Calculated properties

YAlN2 in C2/m; r2SCAN0; calculated direct band gap: 3.727 eV
CaCd2SSe2 in Imm2; HISS+SOC; calculated direct band gap: 2.566 eV; hole effective mass (harmonic mean over directions): 1.154 m_e
Pb2SnSiP4 in I-4; r2SCAN meta-GGA; calculated direct band gap: 0.577 eV
SnC2N2S2 in P-1; HSE06 hybrid DFT; calculated direct band gap: 3.230 eV; vs experiment: optical gap 3.37 eV (powder, diffuse reflectance)
LuScCu2O2Se2 in P4mm, -1.5% strain applied along the [110] axis; HSE06 hybrid DFT; calculated direct band gap: 2.352 eV; median energy of optical excitations: 6.405 eV
GeTiO4 in C2; HSE06 hybrid DFT; calculated direct band gap: 5.995 eV
Ga2TeS in R3m, -3% strain applied along the [1-100] axis; GW (G₀W₀@r2SCAN); calculated direct band gap: 1.561 eV
Y4N2STe2 in C2/m, +0.8% strain applied along the [001] axis; HSE06 hybrid DFT; calculated direct band gap: 1.779 eV; energy relative to the unstrained structure: 0.195 meV/atom; uniaxial stress (+ tensile, − compressive): 0.381 GPa
beta-NaFeO2-type MgSiN2, uniaxial [001] strain of +1.6%, laterally clamped; DD-RSH-CAM; calculated direct band gap: 6.657 eV; vs experiment: MgSiN2 (Pna21): smallest direct gap 6.35 eV (film, optical transmittance)
WO3 in Pbcn; r2SCANh; calculated direct band gap: 2.622 eV; vs experiment: WO3 (P21/c): smallest direct gap 3.5 eV (direct optical gap, photoelectrochemical)
PbCd2STe2 in Imm2, under biaxial strain of +0.5% in the (001) plane; DD-PBE0; calculated direct band gap: 1.844 eV
C2HCl5 in Pnma, pressure: 2 GPa; rev-vdW-DF2; calculated direct band gap: 4.524 eV
1T-SnSe2 in P-3m1; r2SCAN+rVV10; calculated direct band gap: 1.450 eV; vs experiment: smallest direct gap 1.97 eV (CdI2 type, single crystal, 77 K, allowed direct transitions, optical absorption edge)
C2H12Ga2N2 in P21/c; r2SCAN+rVV10; calculated direct band gap: 5.192 eV
Sn in Cmcm, under biaxial strain of +3% in the (001) plane; HSE06 hybrid DFT (remark: doubtful: the k-points may have missed a band edge, or a crossing of bands); calculated direct band gap: 0.397 eV; vs experiment: unstrained Sn (α (gray tin), Fd-3m): band gap 0.0 eV (zero-gap)
CaMg5As4 in P-3m1, under biaxial strain of +2% in the (0001) plane; HSE06 hybrid DFT; calculated direct band gap: 1.667 eV; hole effective mass (harmonic mean over directions): 0.232 m_e; energy relative to the unstrained structure: 7.108 meV/atom; mean biaxial stress (tension positive): 2.503 GPa
Rb2CuAuI6 in I4/mmm; CAM-B3LYP; calculated direct band gap: 3.751 eV
Li3VO4 in I4/mmm, keeping the Li3NbO4 lattice; evGW@r2SCAN; calculated direct band gap: 2.007 eV; vs experiment: unstrained Li3VO4 (Pmn21): optical gap 3.87 eV (single crystal, UV-visible transmission edge)
BeCd5Te6 in P3m1, under biaxial strain of +1.2% in the (11-20) plane; HSE06 hybrid DFT; calculated direct band gap: 1.548 eV
Mg2Cd2ZnSe5 in P1, on the lattice of Mg2Cd2ZnS5; B1WC; calculated direct band gap: 2.799 eV
Na2PtC6N6 in P-31m; r2SCANh; calculated direct band gap: 6.902 eV
chalcopyrite AgAlTe2, pressure: 1.5 GPa; HSE06 hybrid DFT; calculated direct band gap: 2.198 eV; vs experiment: AgAlTe2 (chalcopyrite, I-42d) at ambient pressure: band gap 2.2 eV
TiNBr in R-3m; HSE06+D3(BJ); calculated direct band gap: 2.290 eV
BaAl2Hf2O8 in P-3; HSEsol; calculated direct band gap: 5.883 eV; hole effective mass (harmonic mean over directions): 4.433 m_e
Ba2Ca2SbBiS in I4mm; HSE03; calculated direct band gap: 0.914 eV
SiHBr3 in P63, pressure: 8 GPa; r2SCANh; calculated direct band gap: 5.210 eV
Mg2Hg2SSe3 in P3m1; ωB97X; calculated direct band gap: 5.265 eV
ZrSnSe4 in Imm2; MS0; calculated direct band gap: 0.903 eV
C20H8N2S4 in P21/c, at 0.5 GPa; HSE06+D3; calculated direct band gap: 2.642 eV
Cd2Hg2ZnSe3S2 in Cm, under biaxial strain of +2% in the (100) plane; evGW0@r2SCAN; calculated direct band gap: 0.842 eV
Al6NP4As in P3m1; HSE06 hybrid DFT; calculated direct band gap: 0.978 eV
Mg3BN3 in P4/mmm, +2% biaxial strain in the (001) plane, other dimensions held; HSE12s; calculated direct band gap: 1.490 eV; median energy of optical excitations: 9.101 eV